Simulation summary

Task: estimate the PBEsol result for Cs4CdNi3F12 in R-3m (+1.2% biaxial strain in the (0001) plane).
Answer: volume 17 Å³/atom
In experiments on unstrained Cs4CdNi3F12 (R-3m), the volume is 16.70 Å³/atom (diffraction).

Q: What does PBEsol give for YPt₂InP (yttrium platinum indium phosphide) in P4/nmm, tetragonal (pressure: 10 GPa)?
A: The volume is 18 Å³/atom.

Q: What does MACE-MPA-0+D3(BJ) (machine-learned potential) give for Ga₆Se₅S in Cm, monoclinic?
A: The volume is 24 Å³/atom.

Q: What does EAM (force field) give for intermetallic NiAg₂Cu₄ in I4mm, tetragonal (pressure: 4 GPa) (remark: doubtful: it relaxed to a cell whose proportions differ from the given one's by over 8%)?
A: The volume is 13 Å³/atom.

Q: What does PET-OMat-S (machine-learned potential) give for CaZrPd₄P₄ (calcium zirconium palladium phosphide) in C2/m, monoclinic ((100) in-plane biaxial strain of -1%)?
A: The volume is 16 Å³/atom.

Task: estimate the PET-OMat-S (machine-learned potential) result for intermetallic VMn₂ in P3̄m1, trigonal.
Answer: volume 12 Å³/atom

Task: estimate the PBE result for H3AlO3 in P212121 (+1% biaxial strain in the (001) plane).
Answer: volume 7 Å³/atom
In experiments on unstrained H3AlO3 (P21/c), the volume is 7.54 Å³/atom (diffraction).

Q: What does MACE-MPA-0+D3(BJ) (machine-learned potential) give for Ba₃Ti₂SnO₉ (barium titanium tin oxide) in Pmm2, orthorhombic?
A: The volume is 13 Å³/atom.

Task: estimate the SevenNet-l3i5 (machine-learned potential) result for MoWN₂ (molybdenum tungsten nitride) in P6̄, hexagonal.
Answer: volume 11 Å³/atom

Task: estimate the rigid-ion Morse (force field) result for Sc₂TiSiO₇ in Cm, monoclinic.
Answer: volume 12 Å³/atom

Q: What does PBE give for ScTi2V in Pmm2?
A: The volume is 18 Å³/atom.

Q: What does PBEsol give for SnSiO₄ in P2, monoclinic (pressure: 3 GPa)?
A: The volume is 12 Å³/atom.

Q: What does Stillinger-Weber (force field) give for Cd₂HgZn₃Se₆ (cadmium mercury zinc selenide) in P3m1, trigonal?
A: The volume is 25 Å³/atom.

Q: What does PET-OMAD-S (machine-learned potential) give for AgBPb in P6₃/mmc, hexagonal?
A: The volume is 19 Å³/atom.

Q: What does PBE+U give for KBaCrO₃ (potassium barium chromium oxide) in Cmce, orthorhombic?
A: The volume is 19 Å³/atom.

Task: estimate the r2SCAN result for 2H-ScCuO2 in P63/mmc (+1.2% biaxial strain in the (10-10) plane).
Answer: volume 13 Å³/atom
Experimentally, unstrained ScCuO2 (P63/mmc) has a volume of 12.74 Å³/atom (290 K, diffraction).

Q: What does Stillinger-Weber (force field) give for Cd₂ZnSe₃ (cadmium zinc selenide) in P3m1, trigonal?
A: The volume is 26 Å³/atom.

Q: What does PBEsol give for GaAl₅N₃P₃ in Cm, monoclinic ((001) in-plane biaxial strain of -1%)?
A: The volume is 15 Å³/atom.

Q: What does PET-OMAD-S (machine-learned potential) give for SnGeTe₂ in R3̄m, rhombohedral?
A: The volume is 28 Å³/atom.

Q: What does SevenNet-l3i5 (machine-learned potential) give for MnFeCo6 in Fm-3m?
A: The volume is 11 Å³/atom.

Task: estimate the PBE result for Ti₂HfTa₂Si₅ (titanium hafnium tantalum silicide) in R3m, rhombohedral.
Answer: volume 17 Å³/atom

Q: What does MACE-MPA-0 (machine-learned potential) give for In5GaSbAs5 in P3m1?
A: The volume is 30 Å³/atom.

Task: estimate the MACE-MPA-0 (machine-learned potential) result for Pb₂Si₆C₇Ge in P3m1, trigonal.
Answer: volume 14 Å³/atom

Q: What does PBE give for Sr₂TiSnO₆ (strontium titanium tin oxide) in I4/m, tetragonal ((001) in-plane biaxial strain of +1.2%)?
A: The volume is 13 Å³/atom.